Crystal & Symmetry & System & lab value & Functional & Result \\
\hline
cubic ZrO2 & Fm-3m & at 3 GPa & ZrO2 (monoclinic, P21/c) at ambient pressure: smallest direct gap = 5.3 eV (electron energy loss spectroscopy) & PBE0 & computed smallest direct gap 6.192 eV \\
AlPS$_4$ & P$\bar{4}$2c & (001) biaxial strain, ε = +3% & - & rev-vdW-DF2 & energy relative to the unstrained cell 7.966 meV/atom; mean in-plane stress, positive in tension 1.760 GPa \\
Zn6SSe2Te3 & P3m1 & - & - & r2SCAN & volume 25 Å³/atom \\
Zr$_2$SrBaO$_6$ & R3m & (0001) biaxial strain, ε = +1.5% & - & PBEsol & volume 15 Å³/atom \\
Sr$_6$CN$_2$Te & P4/mmm & external pressure of 3 GPa & - & PET-OMAD-S (machine-learned potential) & volume 24 Å³/atom \\
chalcopyrite ZnSiP$_2$ & - & at the lattice parameters of ZnGeP$_2$ & unstrained ZnSiP2 (I-42d): band gap = 2.13 eV (77 K, pseudodirect, possibly indirect or defect-related; E perpendicular to c, absorption) & HSE06@PBE & computed band gap 2.1 eV \\
AlScO$_3$ & R32 & +0.5% uniaxial strain parallel to [0001] & unstrained AlScO3 (Pnma): volume = 9.30 Å³/atom (diffraction) & PBEsol & volume 10 Å³/atom \\
ordered Sc$_{0.75}$In$_{0.25}$N & Pm$\bar{3}$m & - & - & PBE & volume 12 Å³/atom \\
K$_3$As & P6$_3$/mmc & - & - & PET-OMAD-S+D3(BJ) (machine-learned potential) & shear modulus (Hill average) 8.67 GPa; Young's modulus (Hill average) 21.98 GPa; elastic constant C11 30.73 GPa; elastic constant C12 13.20 GPa; elastic constant C13 4.26 GPa; elastic constant C33 37.17 GPa \\
V3Mn3Ga2N2 & P-4m2 & -0.5% biaxial strain in the (110) plane & - & PBE & strain normal to the (110) plane 0.444 % \\
SnCu$_2$Ag & Pmm2 & -0.75% uniaxial strain parallel to [001] & - & PET-OMat-S (machine-learned potential) & volume 16 Å³/atom \\
MoTe2 & - & sheet, +1.2% biaxial strain in its plane & - & Stillinger-Weber (force field) & lowest optical phonon at the zone centre (negative if imaginary) 116.9 cm⁻¹ \\